Simulation summary

tetragonal OsIr$_{2}$Al$_{2}$Ge$_{5}$ (osmium iridium aluminum germanide) in I4/mmm, (111) face
functional: DFT-r2SCAN
WF: 4.56 eV

monoclinic Pr$_{2}$K$_{4}$TeSe$_{2}$S$_{4}$ in P2
functional: DFT-r2SCAN
remark: 4f moments left out
magnetic moment per atom: 0.00 μ_B/atom

orthorhombic intermetallic HoAu in Cmcm
functional: anisotropic Eliashberg theory in r2SCAN
r2SCAN superconducting critical temperature from the anisotropic Eliashberg equations: 0.2 K

triclinic NaMo$_{2}$O$_{4}$ (sodium molybdenum oxide) in P$\bar{1}$, temperature: 900, bands: hse06, carriers: electrons, doping: 19
functional: strained cells' stresses (r2SCAN)
longitudinal elastic constant supplied to AMSET: 182 GPa

trigonal AlTi$_{4}$N$_{5}$ (aluminum titanium nitride) in P3m1
functional: DFT-r2SCAN
bulk elastic modulus: 263 GPa

orthorhombic intermetallic MgRh$_{2}$PdBi$_{2}$ in Cmmm
functional: DFT-r2SCAN
mass per unit volume: 9.94 g cm⁻³
energy above the convex hull of competing phases: 177 meV per atom
cohesive energy: 3.72 eV per atom
density of states at the Fermi level: 0.51 per eV per atom

hexagonal magnesium polonide (MgPo) in P6$_{3}$/mmc, (11$\bar{2}$8) face
functional: r2SCAN+rVV10
E$_{vac}$ − E$_{VBM}$: 4.95 eV

Cu4B4TeSe7 in P1
functional: DFT-HSE06
remark: without LO-TO splitting
highest phonon wavenumber at q = 0 (without LO–TO splitting): 635 cm⁻¹

CaTiO3 in Pna21
functional: DFT-r2SCAN
optical permittivity ε$_{opt}$: 5.33
lowest zone-center optical phonon frequency: 52 cm⁻¹
top of the phonon spectrum at Γ with the LO–TO correction applied: 831 cm⁻¹
average frequency of the IR-active modes: 93 cm⁻¹
measured: CaTiO3 (Pnma): electronic permittivity = 6 (square of refractive index)

monoclinic Ti$_{3}$SnO$_{7}$ (titanium tin oxide) in P2$_{1}$/m
functional: DFT-r2SCAN
magnetic moment per atom: 0.00 μ_B/atom

orthorhombic tricobalt boride (Co$_{3}$B) in Cmcm
functional: DFT-r2SCAN
calculated energy gap: 0.00 eV
measured: Co3B (Pnma): band gap = 0 eV (a metal, no gap)

tetragonal NbBO$_{4}$ in I4$_{1}$/amd
functional: DFT-r2SCAN
magnetic moment per atom: 0.00 μ_B/atom

hexagonal scandium monotelluride (ScTe) in P$\bar{6}$m2
functional: DFT-r2SCAN
mass per unit volume: 5.58 g cm⁻³
energy above the convex hull of competing phases: 60 meV per atom
cohesive energy: 4.42 eV per atom
density of states at the Fermi level: 0.32 per eV per atom
measured: ScTe (hexagonal, P63/mmc): density = 5.65 g/cm³ (298 K)

orthorhombic HgZn$_{2}$Sb$_{3}$ (mercury zinc antimonide) in Pbca
functional: DFT-HSE06
calculated energy gap: 0.36 eV

hexagonal KTaSe$_{2}$ (potassium tantalum selenide) in P6$_{3}$/mmc, (10$\bar{1}$0) face
functional: r2SCAN+rVV10
specific surface energy: 0.67 J/m2

rhombohedral LiCrC$_{2}$O$_{6}$ in R$\bar{3}$
functional: r2SCAN+U
shear modulus: 55 GPa
Young modulus: 135 GPa

hexagonal CaBeGe (calcium beryllium germanide) in P6$_{3}$/mmc
functional: DFT-r2SCAN
hardening of the highest Raman-active phonon for 1% linear compression: 18.9 cm⁻¹

MnRh in Pm-3m
functional: DFT-r2SCAN
E$_{f}$: -0.42 eV per atom

rhombohedral calcium cyanamide (CaCN$_{2}$) in R$\bar{3}$m
functional: r2SCAN+rVV10
mean atomic volume: 14.3 A^3/atom
measured: volume = 14.54 Å³/atom (diffraction)

monoclinic Al$_{2}$VO$_{5}$ (aluminum vanadium oxide) in C2/c
functional: DFT-HSE06
calculated minimum direct energy gap: 3.33 eV

tetragonal intermetallic Pt$_{2}$AgZn in P4/mmm
functional: DFT-r2SCAN
E$_{f}$: -0.34 eV per atom

tetragonal intermetallic NaInBi in P4/nmm
functional: r2SCAN+rVV10
E$_{f}$: -0.21 eV per atom

orthorhombic Ir$_{2}$Te$_{3}$ (iridium telluride) in Pbcn
functional: DFT-r2SCAN
magnetic moment per atom: 0.00 μ_B/atom

Fe8Co7Cu in Pm-3m, (211) surface
functional: DFT-r2SCAN
specific surface energy: 2.79 J/m2

orthorhombic CuSiB$_{6}$ in Cmce
functional: r2SCAN+rVV10 with the gap of HSE06, with independent particles
largest principal value of the long-wavelength refractive index n$_{∞}$: 3.32
oscillator energy in the single-oscillator model of refractive index dispersion: 4.8 eV

trigonal Sn$_{5}$As$_{2}$Te$_{2}$ in P$\bar{3}$m1
functional: DFT-r2SCAN
spectral bandwidth of optical hyperbolicity: 0.00 eV
chroma: 3
L*: 89
color coordinate a*: 3
b* value: -2
minimum principal-axis plasma energy ħω_p,min: 2.73 eV

orthorhombic TiTaO$_{4}$ (titanium tantalum oxide) in Cmmm
functional: DFT-r2SCAN
mean atomic volume: 11.3 A^3/atom

trigonal Lu$_{2}$SrH$_{4}$O$_{2}$ in P$\bar{3}$m1
functional: DFT-r2SCAN
m*$_{DOS}$,e: 1.83 m_e
hole density-of-states effective mass: 1.24 m_e
smallest splitting between the lowest and next conduction bands near the conduction band minimum: 1.82 eV
smallest principal value of the conduction-band effective mass tensor: 0.83 m_e
largest principal value of the conduction-band effective mass tensor: 1.02 m_e
energy separation between the CBM and the opposite-spin conduction band edge: 0.00 eV

orthorhombic AgScO$_{2}$ (silver scandium oxide) in Pna2$_{1}$
functional: DFT-r2SCAN
mass per unit volume: 5.00 g cm⁻³
energy above the convex hull of competing phases: 243 meV per atom
cohesive energy: 5.39 eV per atom

tetragonal AgInSnSe$_{4}$ (silver indium tin selenide) in I$\bar{4}$
functional: r2SCAN+rVV10
bulk elastic modulus: 30 GPa

monoclinic BeV$_{2}$O$_{4}$ (beryllium vanadium oxide) in P2$_{1}$/c
functional: r2SCAN+U
maximum magnetic moment on an individual atom: 1.58 μB
J$_{s}$: 0.71 T
energy advantage of parallel spin alignment over the best alternative arrangement: 1 meV per magnetic atom

monoclinic HgCs$_{2}$SiTe$_{4}$(111) in C2/c
functional: r2SCAN+rVV10
E$_{vac}$ − E$_{VBM}$: 3.92 eV